Calculated properties

DFT (r2SCAN) run on Fe5Co4Al (space group R-3m) finished: highest magnetic moment on any atom = 2.93 μB, J_s = 2.01 T, magnitude of the spin polarisation of the Fermi-level density of states = 26 %, energy advantage of parallel spin alignment over the best alternative arrangement = 69 meV per magnetic atom
r²SCAN+rVV10 run on MgHgSi2As4 (space group I-4) finished: magnetization M = 0.00 μB/atom
hybrid DFT (HSE06) run on MgMnB4 (space group Pbam) finished: atomic volume = 8.7 Å³/atom
DFT (r2SCAN) run on monoclinic cobalt monogermanide (space group C2/m) finished: magnetization M = 0.00 μB/atom
DFT (r2SCAN) run on BaCa6Pd3O12 (space group C2) finished: formation energy = -2.26 eV atom⁻¹
DFT (r2SCAN) run on GaSi2PO2N4 (space group I-42d) finished: a-axis lattice thermal conductivity at room temperature (r2SCAN, phonon BTE) = 47.73 W/(m K), κ_ph(300 K) parallel to b from the Peierls–Boltzmann equation at the r²SCAN level = 47.73 W/(m K), κ_L,c(300 K) from DFT (r2SCAN) + phonon BTE = 43.15 W/(m K), Λ_50 at room temperature (phonon BTE, r2SCAN) = 282.3 nm, isotropic average of the lattice thermal conductivity tensor at room temperature without isotopic disorder (phonon Boltzmann equation, r2SCAN meta-GGA) = 47.36 W/(m K), relative weight of four-phonon processes in the scattering of heat-conducting phonons at room temperature (r2SCAN Boltzmann transport) = 2.7 %
DFT (r2SCAN) run on Fe3CoGe4 (space group R3) finished: formation energy = 0.08 eV atom⁻¹
hybrid DFT (HSE06) run on NaCl-type magnesium telluride finished: atomic volume = 26.1 Å³/atom; vs measured: MgTe (P63mc): volume = 33.00 Å³/atom (diffraction)
r²SCAN+U run on Ca2W3O8 (space group Cm) finished: formation energy = -2.43 eV atom⁻¹
r²SCAN+U run on Ca2CoVO6 (space group P2_1/c) finished: shear modulus μ = 108 GPa, Young's modulus E = 275 GPa
r²SCAN+rVV10 run on RhSiSe (space group Pbca) finished: κ_L along the highest-κ direction at room temperature (r2SCAN, BTE) = 23.69 W/(m K)
Meep, on r²SCAN+U run on copper pyrovanadate (space group P2_1/c), gap: own, wavelength: 193, period: 100, width: 30, height: 150 finished: ER of the wire-grid polarizer (WGP) at 193 nm = 25.2 dB, 193 nm transmittance as a wire-grid polarizer = 28 %
linear response in r²SCAN run on D022 titanium trialuminide finished: electron-phonon coupling constant = 0.17
r²SCAN+rVV10 run on Nd5Bi3 (11-22) (space group P6_3/mcm) finished: work function Φ = 3.10 eV
DFT-PBEsol run on Ni3H2Se (space group I4/mmm) finished: atomic volume = 9.8 Å³/atom
r²SCAN+rVV10 run on GaGe2As (space group R3m) finished: calculated E_g = 0.58 eV